Q: What does LDA give for PtS2Se2Zr [C2/m, monoclinic] (under biaxial strain of +0.5% in the (100) plane)?
A: The theoretical band-gap energy is 0.0 eV.

Q: What does AM05 give for hexagonal NiS (+3.6% biaxial strain in (0001), no Poisson relaxation)?
A: The average DOS within approximately ±0.2 eV of the Fermi level is 0.765 states/eV per atom and the mean Fermi speed is 3.151 10⁵ m/s.

Q: What does PBEsol give for WMnB8 [P2/m] (on the lattice of CrMnB8)?
A: The total magnetic moment per atom is 0.1 Bohr magnetons per atom.

Q: What does PET-OMAD-S (machine-learned potential) give for BN2Sc [P3m1, trigonal] (remark: doubtful: it includes the strain energy of another functional's geometry)?
A: The formation enthalpy is -0.7 eV atom⁻¹.

Task: estimate the PBEsol result for NaMgF3 [Pm-3m].
Answer: volume per atom 12 Å³ per atom
Measurements on NaMgF3 (Pnma) find a volume of 11.31 Å³/atom (diffraction).

Q: What does PBEsol give for CdHgS3Zn [P3m1, trigonal] (under biaxial strain of -1.2% in the (0001) plane)?
A: The energy relative to the unstrained structure is 2.396 meV atom⁻¹ and the average of the two in-plane principal stresses (tension taken as positive) is -1.256 GPa.

Q: What does GFN1-xTB (tight binding) give for Al2BInP4 [P3m1, trigonal] (uniaxial [0001] strain of +1.5%)?
A: The lowest q = 0 optical phonon frequency ν_opt (minus sign if imaginary) is 44.28 cm⁻¹.

Q: What does PBE give for As2OSi2 [Cmc2_1, orthorhombic]?
A: The direction-averaged hole mass m_h (harmonic mean) is 0.780 mₑ, the Hill shear modulus is 28.83 GPa, the polycrystalline Young's modulus (Hill) is 66.62 GPa, the Poisson's ratio ν_H in the Hill approximation is 0.155 and the longitudinal wave velocity of the polycrystalline aggregate is 4.487 km s⁻¹.

Q: What does r²SCAN give for spinel CrCuS4Ti [Imma, orthorhombic]?
A: The theoretical band-gap energy is 0.0 eV.

Task: estimate the PBE result for CdHgTe2 [P3m1, trigonal] ([11-20]–[1-100] shear strain: +1.8%).
Answer: nearest-neighbor distance averaged over all atoms 2.871 Å, shortest Hg nearest-neighbour distance 2.873 Å and maximum first-shell Hg–neighbour separation r_max 2.888 Å

Q: What does HSE06@PBE give for α-LiFeO2-type InLiO2 (uniaxial [001] strain of -1%)?
A: The theoretical band-gap energy is 3.4 eV.
When InLiO2 (I41/amd) is measured, the optical gap is 4.0 eV (from a Tauc plot, at an unstated temperature, by diffuse reflectance, on a powder).

Task: estimate the AM05 result for C3Hf3SnTa [P3m1, trigonal] (at 6 gigapascals).
Answer: average DOS within approximately ±0.2 eV of the Fermi level 0.455 states/eV per atom